{"formula": "MoW3", "sg": "Fm-3m", "case": "on the lattice of Nb3Mo", "xc": "PBE", "computed VBM–CBM gap [eV]": 0.0}
{"formula": "Zn3Ge2", "sg": "P4/mbm", "xc": "r²SCAN", "computed VBM–CBM gap [eV]": 0.0}
{"formula": "cubic potassium antimonide", "case": "at 1 GPa", "xc": "PBE", "remark": "doubtful", "directionally averaged hole effective mass (harmonic mean) [m0]": 0.455}
{"formula": "CdMgO6Sn2", "sg": "R3", "case": "(0001) plane strained biaxially by +2%", "xc": "PBE", "lattice parameter a [angstrom]": 5.564, "lattice constant c [angstrom]": 14.41, "crystal density [g/cm3]": 6.060, "average nearest-neighbor distance [angstrom]": 2.115, "shortest Sn–neighbor distance in the first coordination shell [angstrom]": 2.092, "distance from Sn to its farthest first-shell neighbor [angstrom]": 2.168}
{"formula": "ordered Na2S0.5Se0.5", "sg": "P4/mmm", "xc": "LDA", "mean atomic volume [Å3/atom]": 23}
{"formula": "ordered Sn0.375Si0.125Ge0.5", "sg": "P3m1", "case": "(0001) plane strained biaxially by +0.5%", "xc": "PBE", "N(E) within ~0.2 eV of EF [states/eV per atom]": 0.079, "total energy per atom referenced to zero strain [meV/atom]": 0.429, "mean in-plane normal stress in the tension-positive convention [GPa]": 0.595}
{"formula": "CdZn3S4", "sg": "P3m1", "xc": "PBE", "computed VBM–CBM gap [eV]": 1.5, "lab value": "Cd0.25Zn0.75S (alloy, P63mc): band gap 3.2 eV (film, optical absorption)"}
{"formula": "CIn2Te", "sg": "R3m", "case": "(0001) plane strained biaxially by -2%", "xc": "PBE", "remark": "without LO-TO splitting", "ω_max(Γ) [1/cm]": 475}
{"formula": "ordered Nb0.25Ta0.75Si", "sg": "Pmmm", "xc": "LDA", "N(E) within ~0.2 eV of EF [states/eV per atom]": 0.416}
{"formula": "K2LiS4V", "sg": "Fddd", "case": "(001) plane strained biaxially by -2%", "xc": "PBEsol+U", "effective mass of electrons [m0]": 1.81}
{"formula": "C5Mo6", "sg": "C2/m", "xc": "PBEsol", "mean atomic volume [Å3/atom]": 11}
{"formula": "w-BN", "sg": "P63mc", "xc": "CHGNet 0.3.0 (machine-learned potential)", "mean atomic volume [Å3/atom]": 6, "lab value": "BN (F-43m): volume 5.91 Å³/atom (diffraction)"}